DFT results

## Ba2ZnGe3 (Fmmm)
r²SCAN results
V/N: 27.4 Å³ per atom

## monoclinic C₄₈H₂₆S₂ (C2)
r²SCAN+rVV10 results
V/N: 11.0 Å³ per atom

## La3Ag9Ga2 (Immm)
r²SCAN results
V/N: 21.8 Å³ per atom

## orthorhombic CaPtSn₂ (Cmcm)
r²SCAN results
V/N: 23.1 Å³ per atom

## orthorhombic GeI₃Br₄ (Amm2)
r²SCAN+rVV10 results
V/N: 39.0 Å³ per atom

## cubic K₃AsS₃ (P2₁3)
r²SCAN+rVV10 results
V/N: 28.7 Å³ per atom

## tetragonal TiFe₆Ga (P4/mmm)
r²SCAN results
V/N: 12.4 Å³ per atom

## monoclinic K₂WCl₂F₄ (C2/m)
r²SCAN+U results
V/N: 19.9 Å³ per atom

## InSb2Se (R3m)
r²SCAN+rVV10 results
V/N: 28.6 Å³ per atom

## Ag(C8H6ON4S)(PF6) (Cm)
r²SCAN+rVV10 results
V/N: 10.5 Å³ per atom
experiment: volume 11.28 Å³/atom (273 K, diffraction)

## rhombohedral Rb₂UTaS₆ (R3̄m)
r²SCAN+rVV10 results
V/N: 26.8 Å³ per atom

## tetragonal Fr₂NiF₅ (P4/mmm)
r²SCAN+U results
V/N: 22.2 Å³ per atom

## AgPbInCl6 (P-31c)
r²SCAN+rVV10 results
V/N: 26.8 Å³ per atom

## monoclinic In₈Sn₃ (C2/m)
r²SCAN results
V/N: 26.7 Å³ per atom

## hexagonal ordered Mg₀.₅Zn₁.₅Pt (P6/mmm)
r²SCAN results
V/N: 16.6 Å³ per atom

## Li2V3Si3O10 (C2/c)
r²SCAN+U results
V/N: 10.8 Å³ per atom

## orthorhombic Gd₁₁Ni₄In₉ (Cmmm)
r²SCAN results
V/N: 24.2 Å³ per atom

## orthorhombic La₆Ni₂Cu (Immm)
r²SCAN results
V/N: 28.0 Å³ per atom

## Ca11Zn4In9 (Cmmm)
r²SCAN results
V/N: 26.3 Å³ per atom

## monoclinic Sr₂CaScSe₄ (P2/m)
r²SCAN+rVV10 results
V/N: 26.1 Å³ per atom

## monoclinic Na₂CaNpTe₄ (P2/m)
r²SCAN+rVV10 results
V/N: 31.8 Å³ per atom

## triclinic C₁₅H₁₇N₃O₃S (P1̄)
r²SCAN+rVV10 results
V/N: 9.1 Å³ per atom

## ScPt12Sn3 (P4/mmm)
r²SCAN results
V/N: 16.2 Å³ per atom

## rhombohedral SrMgRhCu (R3m)
r²SCAN results
V/N: 22.6 Å³ per atom

## Ba2SrPt7B2 (R-3m)
r²SCAN results
V/N: 18.1 Å³ per atom

## tetragonal Mg₂Pt₉Cu (P4/mmm)
r²SCAN results
V/N: 14.9 Å³ per atom

## rhombohedral Li₃CrU₃S₈ (R3̄m)
r²SCAN results
V/N: 21.4 Å³ per atom

## triclinic AgMn(IO₃)₄ (P1̄)
r²SCAN+rVV10 results
V/N: 14.3 Å³ per atom
experiment: volume 14.87 Å³/atom (293 K, diffraction)

## orthorhombic Ta₃CoRu₂ (Cmmm)
r²SCAN results
V/N: 15.3 Å³ per atom

## tetragonal SrPtCuGa₂ (P4/nmm)
r²SCAN results
V/N: 19.3 Å³ per atom

## Ba2Cu3O4F2 (I4/mmm)
r²SCAN+U results
V/N: 14.6 Å³ per atom

## orthorhombic MnCoSn (Pmmn)
r²SCAN results
V/N: 15.5 Å³ per atom